Computed values

FeIrRhGe (space group No. 216)
functional: HISS
volume per atom: 13.5 A^3/atom

Rh₂Cu₃ (space group No. 166), biaxially strained by +1.5% in the (0001) plane
functional: DFT-r2SCAN
calculated E_gap: 0.00 eV

AgCuVSO₃ (space group No. 1)
functional: MACE-MPA-0 (machine-learned potential)
volume per atom: 17.5 A^3/atom

half-Heusler VCoSb, at p = 2.5 GPa
functional: DFT (LDA)
remark: without LO-TO splitting
highest phonon wavenumber at q = 0 (without LO–TO splitting): 270 1/cm

LuScZnIn (space group I4/mmm)
functional: PET-OMAD-S (machine-learned potential)
compression modulus: 70 GPa

Cd₄HgSSe₄ (space group No. 160), +1.6% biaxial strain in (0001), no Poisson relaxation
functional: DFT-r2SCAN
remark: without LO-TO splitting
highest phonon wavenumber at q = 0 (without LO–TO splitting): 263 1/cm

AuCrO₂ (space group No. 166), using the AuNiO₂ cell parameters
functional: BEEF-vdW
maximum local spin moment: 2.840 μ_B

Rh₄Sn₃Pb₅ (space group No. 215), uniaxial [110] strain of -1.2%
functional: r2SCAN+rVV10+SOC
strain-induced change in total energy: 0.116 meV/atom
stress along the uniaxial loading direction (positive for tension): -0.299 GPa

ordered Hg₀.₂Cd₀.₈Se (space group No. 160)
functional: N12-SX
calculated lowest direct bandgap: 0.917 eV

CaAuHg3 (space group I4mm)
functional: DFT-HSE06
remark: without LO-TO splitting
highest phonon wavenumber at q = 0 (without LO–TO splitting): 134 1/cm

ZrNi₅ (space group No. 65), using the TiNi₅ cell parameters
functional: MACE-MPA-0 (machine-learned potential)
lowest Γ-point phonon frequency excluding acoustic modes (imaginary reported as negative): 139.2 1/cm

Ga2TaAsO8 (space group Cmmm), -3.6% biaxial strain in the (010) plane
functional: DFT-r2SCAN
remark: without LO-TO splitting
highest phonon wavenumber at q = 0 (without LO–TO splitting): 1017 1/cm

CaGa3Al4 (space group P4/mmm), on the lattice of SrGa3Al4
functional: N12
DOS within ~0.2 eV of EF: 0.284 states/eV per atom

Ba₄PBiO (space group No. 107)
functional: DFT-PBEsol
Debye temperature ΘD from the average sound velocity: 181.1 K

BaCo2F6 (space group P-31m), +0.8% uniaxial strain along [11-20]
functional: DFT-PBEsol
remark: without LO-TO splitting
highest phonon wavenumber at q = 0 (without LO–TO splitting): 444 1/cm

Sc2AgCu (space group Cmcm)
functional: DFT-PBEsol
volume per atom: 18.0 A^3/atom

NbWS₂Te₂ (space group No. 156)
functional: r2SCAN+rVV10
lattice parameter a: 3.430 Å
cell parameter along the c axis: 13.30 Å
ρ_calc: 7.303 g/cc
mean nearest-neighbour (NN) spacing: 2.552 Å

SrSnTe₂ (space group No. 166)
functional: mBEEF
electron effective mass: 0.24 mₑ

ZnCdSSe (space group No. 8), at p = 1.5 GPa
functional: r2SCAN+D3(BJ)-ATM
ε(0): 8.8

KLaGeF₆ (space group No. 143)
functional: DFT-PBEsol
lowest Γ-point phonon frequency excluding acoustic modes (imaginary reported as negative): 33.90 1/cm
average electronic part of the relative permittivity: 2.703
static refractive index n(0) averaged over directions: 1.644
signed birefringence (nε − nω): 0.031

TlCu₂InCl₆ (space group No. 148), at p = 2 GPa
functional: GW (G0W0@HSE06)
calculated E_gap: 3.77 eV

orthorhombic PtSi (space group Pnma)
functional: DFT-r2SCAN
volume per atom: 15.1 A^3/atom
observed: volume = 14.95 Å³/atom (diffraction)

Co₂IrSi₃ (space group No. 123)
functional: DFT-HSE06
calculated E_gap: 0.00 eV

ScSbO4 (space group Cmmm)
functional: TASK
electron effective mass: 0.41 mₑ